When Ca1 F8 Ga2 H2 Sr1 [I4/mmm, no. 139] (+2% biaxial strain in the (100) plane) is calculated with PET-OMat-S (machine-learned potential), the volume is 14.2 Å³/atom.

We ran GGA-PBE on C2 Nb1 Zr1 [P4/mmm, no. 123] and found that its volume is 12.1 Å³/atom.

When YScAlN3 [Imm2] is calculated with GGA-PBE, the volume is 11.8 Å³/atom.

We ran DFT-LDA on Ga1 In1 O6 Y2 [P-6m2, no. 187] and found that its volume is 12.9 Å³/atom.

We ran GGA-PBE on cuprite-type Ag2O [Pn-3m] and found that its volume is 18.6 Å³/atom. Experimentally, it has a volume of 17.98 Å³/atom (diffraction).

We ran GGA-PBEsol on N11 Si6 Y3 [P4bm, no. 100] (at 3 GPa) and found that its volume is 11.6 Å³/atom.

When L12 LaSn3 [Pm-3m, no. 221] (+0.75% uniaxial strain along [001]) is calculated with GGA-PBEsol, the volume is 26.5 Å³/atom. Measurements on unstrained LaSn3 (Pm-3m) find a volume of 27.17 Å³/atom (diffraction).

When Al6 Fe1 Mo1 [C2/m, no. 12] (-2.4% biaxial strain in the (100) plane) is calculated with EAM (force field) (remark: doubtful: it relaxed to a cell whose proportions differ from the given one's by over 8%), the volume is 16.0 Å³/atom.